tetragonal Sc4ZrTaCo6 (space group I4/mmm); hybrid DFT (HSE06); calculated band gap: 0.00 eV
monoclinic LiSnBr3 (space group P2_1/m), (010) slab, 4.3 Å film; MS-PBEl; calculated band gap: 3.59 eV
Zr3S2Se4 (space group R3); HSE06+D3(BJ); calculated band gap: 1.22 eV
Y2IrNi (space group P21/m); HSE12+SOC; calculated band gap: 0.00 eV
rhombohedral Ti2CSb (space group R-3m), (11-20) slab, 9.6 Å film; hybrid DFT (HSE06); calculated band gap: 0.00 eV
orthorhombic ScAgTe2O8 (space group Cmmm); hybrid DFT (HSE06); calculated band gap: 0.83 eV
orthorhombic Ru3Ga2Al (space group Cmmm), (100) slab, 4.2 Å film; r2SCAN+SOC; calculated band gap: 0.00 eV
Fe2Al (space group I41/amd), (110) surface, 6.3 Å film; DFT (r2SCAN); calculated band gap: 0.00 eV
monoclinic HgAl2Se2Te2 (space group C2); DFT (r2SCAN); calculated band gap: 1.47 eV
Y3PdZn3Si2 (space group P-62m), (10-10) surface, 11.7 Å film; DFT-PBEsol; calculated band gap: 0.00 eV
monoclinic La2Cs2SeSTe2 (space group Pm); MN15; calculated band gap: 3.21 eV
Ag2HgBr4 (space group I-42m), (101) surface, 10.7 Å film; HISS; calculated band gap: 3.23 eV
CaAuGa, film, in (100) orientation,, about 8 Å thick (on the ordered crystal's own axes), with Sr for the outermost Ca; DFT (r2SCAN); calculated band gap: 0.00 eV
rhombohedral PdCu (space group R-3m), (11-20) slab, 9.4 Å film; HISS; calculated band gap: 0.00 eV; vs measured: bulk PdCu (Pm-3m): band gap = 0 eV (metallic, no gap)
rhombohedral Zn4SSe2Te (space group R3m), (11-20) slab, 8.0 Å film; hybrid DFT (HSE06); calculated band gap: 2.75 eV
Cs2BeO2 (space group C2/m); HSEsol; calculated band gap: 3.65 eV